formula	symmetry	system	functional	remark	result	lab value
AlB2-type ScB2	P6/mmm	-	r²SCAN	-	phonon-limited basal-plane resistivity at 300 K 8.388 uOhm cm; phonon-limited resistivity along the c axis at 300 K 9.262 uOhm cm; e-ph coupling constant 0.317; electron mean free path at 300 K 13.54 nm	resistivity = 55 μΩ cm (293 K, approximate, read from a figure)
Fe2PdPtNi4B4	Amm2	-	r²SCAN	-	mean separation ⟨d⟩ between platinum and its 15 closest neighbors 2.561 Å	-
FeMnSnTa	F-43m, no. 216	-	PET-OMat-S (machine-learned potential)	-	bulk elastic modulus 217 GPa	-
ordered LaRuSi₀.₅Ge₀.₅	Imma, no. 74	-	r²SCAN+SOC	-	volume per atom 22 Å3/atom	-
Pb₄Se₂Te₃Zn	R3m, no. 160	-	HSE	-	calculated band gap 1.0 eV	-
Cu₂InLaO₄	P-3m1, no. 164	-	GGA-PBEsol	-	wavenumber of the lowest-lying optical phonon at the Brillouin zone centre (negative if imaginary) 29.53 cm⁻¹	-
2H-ScCuO2	P63/mmc	+1% uniaxial strain along [0001]	r²SCAN	-	static dielectric constant 13	-
S₃Se₂TeZn₆	P3m1, no. 156	-	r²SCAN	-	volume per atom 22 Å3/atom	-
Fe₅In	P-3m1, no. 164	-	HSE	-	E_f 0.0 eV/atom	-
Au₂CuSbSe₄	I-4, no. 82	-	r²SCAN	-	E_f -0.1 eV/atom	-
Ag₂PbSe₂Te	Cmc2₁, no. 36	-	GGA-PBEsol	-	volume per atom 30 Å3/atom	-
CMo₂	P-3m1, no. 164	+1.5% biaxial strain in the (10-10) plane	r²SCAN	-	average DOS within approximately ±0.2 eV of the Fermi level 0.491 states/eV per atom; average band velocity magnitude at E_F 6.261 10⁵ m/s; E_strained − E_unstrained 9.673 meV per atom; ⟨σ_∥⟩ (tension positive) 8.092 GPa	-
TiSe₂ (titanium diselenide)	P6₃mc, no. 186	-0.8% biaxial strain in the (0001) plane	optB88-vdW	-	volume per atom 23 Å3/atom	unstrained TiSe2 (P-3m1): volume = 21.80 Å³/atom (diffraction)
MnPtCu2	I4/mmm	+1.5% uniaxial strain along [110]	r²SCAN	-	a-axis lattice constant 3.768 Å; unit cell dimension c 7.495 Å; calculated density 11.77 g/cm³; average nearest-neighbor distance 2.645 Å; smallest first-neighbour distance of copper 2.645 Å; longest Cu–X distance (X = first-shell neighbor) 2.684 Å	-
O₅PbTi₂	C2, no. 5	-	r²SCAN	-	calculated minimum vertical band gap 2.889 eV	-
ordered CuAlSe₀.₅S₀.₅Te	C2, no. 5	-	GGA-PBEsol	-	E_f -0.5 eV/atom	-
ordered Ti₀.₂₅Hf₀.₇₅B	Pmm2, no. 25	-	r²SCAN	-	volume per atom 12 Å3/atom	-
CuKNa₄O₂Se	P4/mmm, no. 123	+3% uniaxial strain along [001]	r²SCAN	-	wavenumber of the lowest-lying optical phonon at the Brillouin zone centre (negative if imaginary) 70.63 cm⁻¹; average ε_∞ 3.334; isotropically averaged refractive index n(λ → ∞) 1.826	-
CGe₂PbSi₂	P3m1, no. 156	+3% biaxial strain in the (11-20) plane, other dimensions held	PBEsol+D3(BJ)	-	average DOS within approximately ±0.2 eV of the Fermi level 0.085 states/eV per atom; E_strained − E_unstrained 21.58 meV per atom; ⟨σ_∥⟩ (tension positive) 5.335 GPa	-
BiCuRb₂	Cmcm, no. 63	-	HSE	-	wavenumber of the lowest-lying optical phonon at the Brillouin zone centre (negative if imaginary) 34.54 cm⁻¹	-
ZnSe (zinc selenide)	P4₂/mnm, no. 136	-	OFR2	-	volume per atom 23 Å3/atom	ZnSe (F-43m): volume = 22.76 Å³/atom (diffraction)
GeC (germanium carbide)	P-6m2, no. 187	-3% biaxial strain in the (0001) plane	HSEsol	-	calculated band gap 1.0 eV	-
C₅Si₃Ta₂	P3m1, no. 156	-	SCAN	doubtful: it includes the strain energy of another functional's geometry	E_f 0.0 eV/atom	-
InAsS4	I-4	-	GGA-PBEsol	-	C33 30.03 GPa; C44 16.58 GPa; Poisson's ratio (Voigt–Reuss–Hill average) 0.256; isotropic aggregate V_P 3.025 km/s; transverse wave speed c_T in a polycrystalline solid 1.731 km/s; θ_D^el 195.6 K	-